Q: What does DFT (PBEsol) give for a strontium-on-lanthanum substitution (SrLa) (site 2 of 2) in rhombohedral La2YScO6 [R3] (1 of 6 replaced) (remark: doubtful: the moment doesn't fit the electron count, so bands are partly filled on this k-mesh)?
A: The total magnetization of the cell is 0.899 Bohr magnetons and the largest atomic spin magnetic moment is 0.129 Bohr magnetons.

Task: estimate the r²SCAN+SOC result for hexagonal YAuIn(10-10) surface [P-62m] (6.6 Å slab).
Answer: WF 3.5 eV

Task: estimate the DFT (r2SCAN) result for the (11-20) surface of TiTaAlN [P-6m2] (4.5 Å film).
Answer: surface formation energy 2.3 J/m^2

Task: estimate the hybrid DFT (HSE06) result for orthorhombic Rh3In [Pmmn].
Answer: calculated band gap 0.0 eV

Task: estimate the vdW-DF-cx result for Ta3O7F [Cmmm].
Answer: calculated width of the largest electronic gap close to E_F 2.302 eV and calculated ε(lowest unoccupied) − ε(highest occupied) 2.302 eV

Q: What does hybrid DFT (HSE06) give for an indium-on-silicon substitution (InSi) in tetragonal Be2SnSiP4 [I-4] (1 of 5 replaced)?
A: The substitution energy is 1.5 eV.

Q: What does DFT (r2SCAN) give for a neutral nitrogen vacancy (VN) in Hf2AlN MAX phase (32-atom simulation cell)?
A: The electronic DOS in a window of about ±0.4 eV centered on the Fermi energy is 0.430 states/eV per atom.

Q: What does DFT (PBEsol) give for trigonal RbLi2AcBi2(11-20) surface [P-3m1] (7.3 Å slab)?
A: The E_vac − E_CBM is 3.0 eV.

Q: What does DFT (PBEsol) give for a neutral zinc vacancy (VZn) (next to 4 S) in trigonal CdZn3S3Se [P3m1] (32-atom simulation cell)?
A: The calculated width of the largest electronic gap close to E_F is 1.396 eV and the calculated ε(lowest unoccupied) − ε(highest occupied) is 0.000 eV.

Task: estimate the r²SCAN+D3(BJ) result for a neutral K vacancy (11-fold site) in K7NbAs4 [Pmn21] (24-atom cell).
Answer: calculated width of the largest electronic gap close to E_F 1.475 eV and calculated ε(lowest unoccupied) − ε(highest occupied) 0.000 eV
Experiment gives undoped K7NbAs4 (Pmn21) a band gap of 1.8 eV.

Q: What does GAM give for monoclinic W2CoRuCu3Ni [C2/m]?
A: The net spin moment is 0.3 μB per atom.

Task: estimate the DFT (r2SCAN) result for WCu4 [Pm].
Answer: lattice parameter along the a axis 6.258 Å, b 3.948 Å and lattice constant c 8.392 Å

Q: What does DFT (PBEsol) give for a (10-10)-oriented film of Pd2AuCuSn4 (ca. 11 Å thick)?
A: The electronic DOS in a window of about ±0.2 eV centered on the Fermi energy is 0.514 states/eV per atom.

Q: What does rVV10 give for an arsenic-on-sulfur substitution (AsS) (next to 1 Hf and 2 Zr) in trigonal HfZr3S4Se4 [P3] (1 of 12 replaced)?
A: The substitution energy is 2.6 eV.

Task: estimate the DFT (PBEsol) result for a (101) film of Ti5Sb3 (about 7 Å thick, with Zr for the outermost Ti).
Answer: mean NN distance 2.727 Å, thickness between the outermost atoms 6.020 Å and distance from a substituent to the closest unsubstituted atom of the slab 2.849 Å

Q: What does HSEsol give for rhombohedral barium bismuth oxide(11-20) surface (9.3 Å slab)?
A: The calculated lowest direct band-gap energy E_dir is 2.207 eV.

Task: estimate the N12 result for the (010) surface of La2GaAl5 [Amm2] (16.5 Å film) (remark: doubtful).
Answer: electronic DOS in a window of about ±0.2 eV centered on the Fermi energy 0.518 states/eV per atom

Q: What does DFT (r2SCAN) give for tetragonal TiW2Mn(100) surface [P4/nmm] (6.5 Å slab) (remark: doubtful)?
A: The mean NN distance is 2.555 Å, the z_max − z_min of the slab's atomic positions is 4.485 Å and the minimum atomic pair distance r_min is 2.424 Å.

Q: What does DFT (r2SCAN) give for orthorhombic Sc5Se4S(010) surface [Immm] (10.7 Å slab)?
A: The mean NN distance is 2.661 Å, the z_max − z_min of the slab's atomic positions is 8.832 Å and the minimum atomic pair distance r_min is 2.549 Å.

Q: What does DFT (r2SCAN) give for a neutral indium vacancy (VIn) in tetragonal YInAl2N4 [I-4] (pure-element reservoirs, 40-atom supercell)?
A: The E_form is 5.3 eV.

Task: estimate the DFT (r2SCAN) result for a neutral palladium antisite on the aluminum site (PdAl) in tetragonal Zr2Pd2Cu2GaAl [P-4m2] (32-atom simulation cell).
Answer: average outward breathing displacement of the defect's nearest neighbours 0.093 Å and largest displacement magnitude among host-lattice atoms 0.253 Å

Task: estimate the DFT (PBEsol) result for monoclinic Mo2PtPd6(100) surface [C2/m] (11.0 Å slab).
Answer: WF 4.6 eV

Q: What does DFT (r2SCAN) give for a selenium-on-sulfur substitution (SeS) (site 1 of 2) in orthorhombic cadmium monosulfide [Pmmn] (1 of 12 replaced)?
A: The substitution energy is 0.2 eV.

Task: estimate the DFT (r2SCAN) result for hexagonal KHfCl3 [P63/mmc].
Answer: ΔE_f -1.7 eV/atom